{"compound": "LiVO3", "space_group": "R-3, no. 148", "method": "r2SCAN", "calculated band gap [eV]": 3.0, "experiment": "LiVO3 (C2/c): band gap = 3.1 eV (powder, 295 K, diffuse reflectance)"}
{"compound": "KPt3Si", "space_group": "P6/mmm, no. 191", "method": "r2SCAN", "net magnetic moment [μB/atom]": 0.0}
{"compound": "LiCaAsO4", "space_group": "Cmcm, no. 63", "method": "r2SCAN", "net magnetic moment [μB/atom]": 0.0}
{"compound": "Cu7Au", "space_group": "Fm-3m, no. 225", "system": "(1 1 1) surface", "method": "r2SCAN", "remark": "on the Cu side of (111), next to Cu", "barrier to splitting adsorbed H2O in r2SCAN [eV]": 1.12, "barrier to splitting gaseous H2O in r2SCAN [eV]": 0.80, "energy of H2O's fragments side by side in r2SCAN [eV]": -0.40, "transition-state energy for splitting H2O in r2SCAN [eV]": 0.805}
{"compound": "tetragonal inverse spinel Mg2SnO4", "system": "(1 1 0) surface", "method": "r2SCAN", "surface energy [J/m2]": 1.4}
{"compound": "C6N4", "space_group": "P21/c", "method": "r2SCAN+rVV10", "formation energy [eV/atom]": 0.7}
{"compound": "α-Al2O3", "method": "G0W0 from r2SCAN", "calculated least direct gap by G0W0 with spin-orbit coupling [eV]": 9.64, "calculated excess of the least direct gap over the band gap by G0W0 with spin-orbit coupling [eV]": 0.00}
{"compound": "Ca2AlO3Br", "space_group": "P4/nmm", "method": "r2SCAN+U, at the ground state's structure", "estimated depth of Ce³⁺'s 5d level below the conduction band [eV]": 1.22}
{"compound": "CuAu-ordered GaAs0.5P0.5", "method": "r2SCAN", "density [g/cm³]": 4.76, "energy above competing phases [meV/atom]": 8}
{"compound": "Co13Ir2", "space_group": "P-1, no. 2", "system": "As in an interstitial position (As_{i})", "method": "r2SCAN", "remark": "with the framework broken", "binding energy of one added As atom [eV]": -3.14}
{"compound": "Cd2ZnSe3", "space_group": "Imm2, no. 44", "method": "r2SCAN", "electronic permittivity by r2SCAN": 6.52}
{"compound": "CaMnRuGe2", "space_group": "I-4m2, no. 119", "method": "r2SCAN", "shear modulus [GPa]": 54, "Young's modulus [GPa]": 136}